Task: estimate the DFT-r2SCAN result for La₄PdPt₇Ag₂Ga₆ in I-42m.
Answer: N(E) within ~0.4 eV of EF 0.502 states/eV per atom

Task: estimate the PET-OMat-S (machine-learned potential) result for Ba₃Sr₃Ca in P6₃/m.
Answer: GH 4.25 GPa, Young's modulus (Voigt–Reuss–Hill average) 11.11 GPa, c11 15.43 GPa, c12 10.34 GPa, c13 3.21 GPa and c33 22.55 GPa

Q: What does optB86b-vdW give for a sheet of SnCl2 in C2/m (2 layers) (remark: doubtful: the cells may differ in a second way, such as a distortion that only some of them made, so their differences needn't come from the stated change)?
A: The VBM depth below vacuum is 6.46 eV.
When SnCl2 (Pnma) is measured, the ionisation energy is 6.6 eV (film, UPS).

Q: What does DFT-PBEsol give for TaW₃Mo₄Ru₄Pt₄ in Immm?
A: The E_f is -0.24 eV/atom.